## half-Heusler SnPdHf
HSE12s results
volume: 21 Å³ per atom
experimental value: volume = 20.83 Å³/atom (diffraction)

## tetragonal MoKCs₂BrF₅ (I4mm, No. 107), (001) in-plane biaxial strain of +1.5%
hybrid DFT (HSE06) results
calculated band gap: 3.7 eV

## YAlN2 (P3m1)
DFT (PBEsol) results
bulk modulus: 138 GPa

## hexagonal Zr₂N₂Se (P6₃/mmc, No. 194), at 8 GPa
SevenNet-0 (machine-learned potential) results
lowest optical phonon at the zone centre (negative if imaginary): 60.56 cm⁻¹

## CsRb2MgBr5 (Immm), -1.5% biaxial strain in the (100) plane
PET-MAD-S 1.6+D3(BJ) (machine-learned potential) results
volume: 35 Å³ per atom

## ilmenite-type calcium metastannate, (0001) in-plane biaxial strain of +2%
DFT (LDA) results
volume: 13 Å³ per atom
experimental value: unstrained CaSnO3 (R-3): volume = 13.29 Å³/atom (diffraction)

## monoclinic AlCl₂I (C2/m, No. 12)
CAM-B3LYP results
calculated band gap: 7.7 eV

## orthorhombic CdPb₄Te₅ (Immm, No. 71)
GFN1-xTB (tight binding) results
volume: 30 Å³ per atom